Simulation summary

Task: estimate the hybrid DFT (HSE06) result for Cd2Zr3O8 (space group C2/m) ((010) biaxial strain, ε_∥ = +1.5%, ε_⊥ = 0).
Answer: theoretical minimum vertical band gap 4.758 eV, strain energy per atom 4.879 meV per atom and mean in-plane stress (negative in compression) 3.900 GPa

Q: What does MACE-MPA-0 (machine-learned potential) give for Rh7Sn3 (space group C2/m)?
A: The formation energy per atom is -0.32 eV atom⁻¹.

Task: estimate the RPA@r2SCAN result for Zr2In2C (space group R-3m).
Answer: formation energy per atom -0.61 eV atom⁻¹

Q: What does DFT (PBEsol) give for Zn2GeVP4 (space group I-4)?
A: The density of electronic states g(E) within roughly 0.2 eV on either side of the Fermi level is 0.298 states/eV per atom, the DOS spin polarization near E_F is 75.91 % and the max. atomic spin moment m_s is 0.855 μ_B.

Task: estimate the DFT (r2SCAN) result for Mn2CrIr2CuGa2 (space group P-4m2).
Answer: density of electronic states g(E) within roughly 0.2 eV on either side of the Fermi level 0.527 states/eV per atom, DOS spin polarization near E_F -17.68 % and max. atomic spin moment m_s 3.671 μ_B

Q: What does MACE-MPA-0 (machine-learned potential) give for MgCo2Pb (space group P4/mmm)?
A: The bulk modulus B is 98 GPa.

Task: estimate the DFT (PBEsol) result for Pd8Te (space group I4/mmm) (uniaxial [110] strain of +2.25%, laterally clamped).
Answer: density of electronic states g(E) within roughly 0.2 eV on either side of the Fermi level 1.065 states/eV per atom, strain energy per atom 4.760 meV per atom and uniaxial stress (tension positive) 4.411 GPa

Task: estimate the HSE06@PBE result for Sr2SbTaO6 (space group R-3) (at 6 GPa).
Answer: theoretical minimum vertical band gap 2.427 eV

Task: estimate the DFT (r2SCAN) result for Nb3TiC2Sn2 (space group P3m1).
Answer: volume per atom 15.7 Å^3/atom

In experiments on C8H7BrO2Ru (P-1), the volume is 12.71 Å³/atom (298 K, diffraction).
Task: estimate the r2SCAN+rVV10 result for C8H7BrO2Ru (space group P-1).
Answer: volume per atom 11.6 Å^3/atom

Task: estimate the DFT (PBEsol) result for ordered Hf0.75Zr0.25O2 (space group Cc).
Answer: m_e* 0.87 m_0

Q: What does SevenNet-l3i5+D3(BJ) (machine-learned potential) give for ordered Sn0.75Si0.25 (space group Imm2) (at 0.5 GPa)?
A: The volume per atom is 30.3 Å^3/atom.

Q: What does hybrid DFT (HSE06) give for Re3FePdNi3 (space group P4mm)?
A: The density of electronic states g(E) within roughly 0.2 eV on either side of the Fermi level is 0.441 states/eV per atom, the DOS spin polarization near E_F is -12.24 % and the max. atomic spin moment m_s is 3.405 μ_B.

Q: What does vdW-DF-cx give for Y2Sb (space group P4/nmm)?
A: The C33 is 151.4 GPa, the C44 is 32.78 GPa, the Poisson's ratio (Hill) is 0.259, the v_L (polycrystal) is 4.418 km/s, the v_t (polycrystal) is 2.520 km/s and the elastic-constant Debye temperature T_D is 276.2 K.

Q: What does DFT (PBEsol) give for Co5Mo3 (space group P4/mmm) (remark: not the ground state; doubtful: the run may have ended in a false, metastable or unconverged electronic or spin state)?
A: The net spin moment is 0.10 μB per atom.

Q: What does DFT (PBEsol) give for PbSi5 (space group Fmm2) (uniaxially strained by -3% along [100])?
A: The volume per atom is 23.8 Å^3/atom.

Q: What does DD-r2SCANH give for wurtzite-derived beryllium silicon nitride ((010) biaxial strain, ε_∥ = -1.5%, ε_⊥ = 0)?
A: The theoretical band gap is 7.43 eV.

Q: What does AM05 give for Sn3SeTe2 (space group P-3m1) (uniaxially strained by +0.5% along [0001]) (remark: without LO-TO splitting)?
A: The highest Γ-point phonon frequency is 145 cm^-1.

Q: What does DFT (PBEsol) give for Li2HgSnS2Te2 (space group Fmm2) (remark: doubtful: it relaxed to a cell whose proportions differ from the given one's by over 8%)?
A: The formation energy per atom is -0.57 eV atom⁻¹.

Task: estimate the hybrid DFT (HSE06) result for TiRuNi3Al3 (space group Amm2) (uniaxially strained by +0.8% along [100]).
Answer: theoretical band gap 0.00 eV

Task: estimate the hybrid DFT (HSE06) result for LiY2RuO6 (space group C2/m).
Answer: max. atomic spin moment m_s 2.165 μ_B

Q: What does hybrid DFT (HSE06) give for InSnCu2 (space group P-3m1) (P-3m1 configuration, 25% heteroatomic pairs)?
A: The theoretical band gap is 0.00 eV.

Q: What does rSCAN give for LaN2 (space group Fm-3m)?
A: The volume per atom is 16.5 Å^3/atom.

Task: estimate the rev-vdW-DF2 result for V3Se4Te2 (space group P3m1) (without spin polarization).
Answer: lattice parameter a 3.379 angstrom, c 19.94 angstrom, crystal density 6.097 g cm⁻³ and nearest-neighbor distance averaged over all atoms 2.557 angstrom

Task: estimate the hybrid DFT (HSE06) result for MgPb3Se3Te (space group Pmm2).
Answer: strong optical absorption onset E_onset at 10 μm⁻¹ 1.813 eV, power reflection coefficient at 589 nm 45.35 %, real part of the complex refractive index at 589 nm 4.896, k at 589 nm 1.037, real part of the complex refractive index at 193 nm 1.203 and k at 193 nm 1.620

Q: What does DFT (PBEsol) give for In2AlPAs2 (space group Imm2) (remark: without LO-TO splitting)?
A: The highest Γ-point phonon frequency is 383 cm^-1.

Task: estimate the optB88-vdW result for Nb3Ag (space group Pm-3n).
Answer: Poisson's ratio (Hill) 0.363, v_L (polycrystal) 5.152 km/s, v_t (polycrystal) 2.387 km/s and elastic-constant Debye temperature T_D 305.3 K

Q: What does DFT (PBEsol) give for PbLa2O4 (space group Fd-3m)?
A: The formation energy per atom is -2.71 eV atom⁻¹.

Task: estimate the DFT (r2SCAN) result for Sn2Zr2O (space group P4/mmm).
Answer: density of electronic states g(E) within roughly 0.2 eV on either side of the Fermi level 0.672 states/eV per atom

Task: estimate the DFT (PBEsol) result for Mg3ZnSTeSe2 (space group Amm2) (lattice parameters set to Cd3ZnSTeSe2 values).
Answer: nearest-neighbor distance averaged over all atoms 2.565 angstrom and average distance from the Mg site to its 4 nearest neighbors 2.636 angstrom

Task: estimate the AM05 result for Ba3As2Bi (space group P-62m) (remark: doubtful: the gap is so narrow that the bands may be crossed or inverted).
Answer: theoretical minimum vertical band gap 0.305 eV

Q: What does PET-OMat-S (machine-learned potential) give for TiIrCu4 (space group F-43m) (+2.4% biaxial strain in the (001) plane)?
A: The strain energy per atom is 12.51 meV per atom and the mean in-plane stress (negative in compression) is 6.268 GPa.